At the GGA-PBE level, tetragonal cadmium tin nitride (CdSnN2) (P-4m2) (using the ZnSnN2 cell parameters) (remark: doubtful) shows a shear modulus (Hill average) of 30.80 GPa, a Young's modulus (Hill average) of 88.27 GPa, an elastic constant C11 of 295.9 GPa, an elastic constant C12 of 165.7 GPa, an elastic constant C13 of 210.2 GPa and an elastic constant C33 of 223.1 GPa.
At the SevenNet-l3i5 (machine-learned potential) level, tetragonal TiTaNbC3 (I4mm) shows a shear modulus (Hill average) of 172.3 GPa, a Young's modulus (Hill average) of 431.1 GPa, an elastic constant C11 of 508.5 GPa, an elastic constant C12 of 229.7 GPa, an elastic constant C13 of 130.4 GPa and an elastic constant C33 of 595.6 GPa.
At the PET-OMAD-S (machine-learned potential) level, hexagonal NbAl5 (P6_322) shows a shear modulus (Hill average) of 82.21 GPa, a Young's modulus (Hill average) of 195.0 GPa, an elastic constant C11 of 191.3 GPa, an elastic constant C12 of 46.76 GPa, an elastic constant C13 of 61.45 GPa and an elastic constant C33 of 212.4 GPa.
According to GGA-PBE, orthorhombic Mg3SSe2 (Imm2) has a shear modulus (Hill average) of 17.43 GPa, a Young's modulus (Hill average) of 46.70 GPa, a Poisson's ratio (Hill average) of 0.340, a longitudinal speed of sound in a polycrystal of 5.022 km/s and a transverse speed of sound in a polycrystal of 2.474 km/s.
According to MACE-MPA-0 (machine-learned potential), zinc-blende Sn0.5Ge0.5 (pressurized to 4 GPa) has a shear modulus (Hill average) of 24.45 GPa, a Young's modulus (Hill average) of 67.30 GPa, an elastic constant C11 of 112.1 GPa, an elastic constant C12 of 79.74 GPa and an elastic constant C44 of 32.24 GPa.
At the MACE-MPA-0 (machine-learned potential) level, cubic BaCaSn2O6 (Fm-3m) shows a shear modulus (Hill average) of 85.25 GPa, a Young's modulus (Hill average) of 213.3 GPa, an elastic constant C11 of 268.4 GPa, an elastic constant C12 of 80.22 GPa, an elastic constant C44 of 79.81 GPa and a Poisson's ratio (Hill average) of 0.251.
At the GGA-PBE level, rutile GeO2 (P42/mnm) shows a shear modulus (Hill average) of 122.2 GPa, a Young's modulus (Hill average) of 305.0 GPa, an elastic constant C11 of 256.4 GPa, an elastic constant C12 of 140.1 GPa and an elastic constant C13 of 151.7 GPa. When it is measured, the shear modulus is 150.9 GPa (rutile, 293 K, Hill average of single-crystal elastic constants, ultrasonic pulse), the Young's modulus is 378 GPa (tetragonal), the C11 is 337.2 GPa (single crystal, ultrasonics), the C12 is 188.2 GPa (single crystal, ultrasonics) and the C13 is 187.4 GPa (single crystal, ultrasonics).
At the PET-MAD-S 1.6 (machine-learned potential) level, tetragonal Hf2NbC2N (I4mm) shows a shear modulus (Hill average) of 164.3 GPa, a Young's modulus (Hill average) of 400.5 GPa, an elastic constant C11 of 472.4 GPa, an elastic constant C12 of 187.6 GPa, an elastic constant C13 of 77.16 GPa and an elastic constant C33 of 509.8 GPa.
At the PET-MAD-S 1.6 (machine-learned potential) level, trigonal YSc2N3 (P-3m1) shows a shear modulus (Hill average) of 143.9 GPa, a Young's modulus (Hill average) of 337.2 GPa, an elastic constant C11 of 355.5 GPa, an elastic constant C12 of 78.53 GPa, an elastic constant C13 of 72.51 GPa and an elastic constant C33 of 381.6 GPa.
According to PET-OMAD-S (machine-learned potential), hexagonal Ti3B2Si (P6_3/mmc) has a shear modulus (Hill average) of 69.53 GPa, a Young's modulus (Hill average) of 180.1 GPa, an elastic constant C11 of 193.3 GPa, an elastic constant C12 of 110.3 GPa, an elastic constant C13 of 119.4 GPa and an elastic constant C33 of 243.9 GPa.
At the SevenNet-l3i5 (machine-learned potential) level, bct elemental tin (I4/mmm) (remark: doubtful: it relaxed to a cell whose proportions differ from the given one's by over 8%) shows a shear modulus (Hill average) of 1.67 GPa, a Young's modulus (Hill average) of 4.96 GPa, a Poisson's ratio (Hill average) of 0.482, a longitudinal speed of sound in a polycrystal of 2.629 km/s, a transverse speed of sound in a polycrystal of 0.487 km/s and an elastic Debye temperature of 54.63 K. Experimentally, Sn (I41/amd) has a Young's modulus of 49.9 GPa (cast), a longitudinal speed of sound of 3.32 km/s (298 K), a transverse speed of sound of 1.67 km/s (polycrystal, 295 K) and a Debye temperature of 199 K (calorimetric, limit T to 0 K). Experimentally, Sn (beta (white tin), I41/amd) has a Poisson's ratio of 0.33. Experimentally, Sn (tetragonal, I41/amd) has a shear modulus of 20.4 GPa (polycrystal).
At the PET-OMat-S (machine-learned potential) level, rhombohedral Y6ScInN8 (R-3m) shows a shear modulus (Hill average) of 104.5 GPa, a Young's modulus (Hill average) of 257.1 GPa, an elastic constant C11 of 311.0 GPa, an elastic constant C12 of 90.60 GPa, an elastic constant C13 of 78.12 GPa and an elastic constant C33 of 312.6 GPa.
At the MACE-MPA-0 (machine-learned potential) level, WNiSi2 (P4/mmm) shows a shear modulus (Hill average) of 60.52 GPa, a Young's modulus (Hill average) of 168.1 GPa, an elastic constant C11 of 320.5 GPa, an elastic constant C12 of 225.8 GPa, an elastic constant C13 of 210.6 GPa and an elastic constant C33 of 331.7 GPa.
According to PBE+D3(BJ), 1T-hafnium(IV) selenide has a shear modulus (Hill average) of 27.12 GPa, a Young's modulus (Hill average) of 65.26 GPa, an elastic constant C11 of 120.7 GPa, an elastic constant C12 of 23.39 GPa and an elastic constant C13 of 8.84 GPa.
According to EAM (force field), orthorhombic Fe2PtNi (Cmmm) has a shear modulus (Hill average) of 49.33 GPa, a Young's modulus (Hill average) of 135.1 GPa, a Poisson's ratio (Hill average) of 0.369, a longitudinal speed of sound in a polycrystal of 4.301 km/s, a transverse speed of sound in a polycrystal of 1.959 km/s and an elastic Debye temperature of 288.8 K.
According to MACE-MPA-0 (machine-learned potential), rhombohedral CsTe2Se6 (R-3m) has a shear modulus (Hill average) of 3.93 GPa, a Young's modulus (Hill average) of 11.02 GPa, an elastic constant C11 of 21.31 GPa, an elastic constant C12 of 11.96 GPa, an elastic constant C13 of 17.38 GPa and an elastic constant C33 of 45.44 GPa.
According to SevenNet-0+D3(BJ) (machine-learned potential), rhombohedral Bi2Sb2S3Te3 (R3m) has a shear modulus (Hill average) of 11.41 GPa, a Young's modulus (Hill average) of 31.48 GPa and a Poisson's ratio (Hill average) of 0.380.
According to Stillinger-Weber (force field), HgZnSeTe (P3m1) has a shear modulus (Hill average) of 20.72 GPa, a Young's modulus (Hill average) of 55.04 GPa, an elastic constant C11 of 78.54 GPa, an elastic constant C12 of 39.66 GPa, an elastic constant C13 of 38.27 GPa and an elastic constant C33 of 91.98 GPa.
At the MACE-MPA-0 (machine-learned potential) level, rhombohedral LiAlC2O6 (R-3) shows a shear modulus (Hill average) of 45.02 GPa, a Young's modulus (Hill average) of 111.9 GPa, an elastic constant C11 of 226.6 GPa, an elastic constant C12 of 38.26 GPa, an elastic constant C13 of 10.94 GPa and an elastic constant C33 of 119.5 GPa.
According to GFN1-xTB (tight binding), cubic copper (Cu) (Fm-3m) has a shear modulus (Hill average) of 17.83 GPa, a Young's modulus (Hill average) of 49.42 GPa, an elastic constant C11 of 86.68 GPa, an elastic constant C12 of 64.81 GPa, an elastic constant C44 of 24.75 GPa and a Poisson's ratio (Hill average) of 0.386. As measured, it has a shear modulus of 48.3 GPa (293 K, isotropic aggregate), a Young's modulus of 130 GPa (fcc), a C11 of 170 GPa (fcc, single crystal, listed beside 0 K calculations), a C12 of 125 GPa (fcc), a C44 of 75.4 GPa (single crystal, 298 K, adiabatic) and a Poisson's ratio of 0.326.
At the PET-OMAD-S (machine-learned potential) level, Zr3Nb3CN5 (Cm) shows a shear modulus (Hill average) of 141.4 GPa, a Young's modulus (Hill average) of 358.1 GPa, a Poisson's ratio (Hill average) of 0.266, a longitudinal speed of sound in a polycrystal of 7.513 km/s, a transverse speed of sound in a polycrystal of 4.244 km/s and an elastic Debye temperature of 628.5 K.
At the MACE-MPA-0 (machine-learned potential) level, trigonal Ba4AlGa3Si4H4 (P3m1) shows a shear modulus (Hill average) of 33.07 GPa, a Young's modulus (Hill average) of 81.11 GPa, an elastic constant C11 of 104.2 GPa, an elastic constant C12 of 30.94 GPa, an elastic constant C13 of 28.10 GPa and an elastic constant C33 of 70.09 GPa.
According to MACE-MPA-0 (machine-learned potential), InAl3O6 (R32) (R3 order with 38% unlike pairs) has a shear modulus (Hill average) of 107.7 GPa, a Young's modulus (Hill average) of 275.5 GPa, a highest zone-centre vibration of the computed cell of 735.5 cm⁻¹, an energy relative to the R3 order with 50% unlike pairs of 2.687 meV/atom, a Poisson's ratio (Hill average) of 0.279 and a longitudinal speed of sound in a polycrystal of 8.412 km/s.
At the PET-OMAD-S+D3(BJ) (machine-learned potential) level, Sb4STe5 (Pm) shows a shear modulus (Hill average) of 19.55 GPa and a Young's modulus (Hill average) of 51.17 GPa.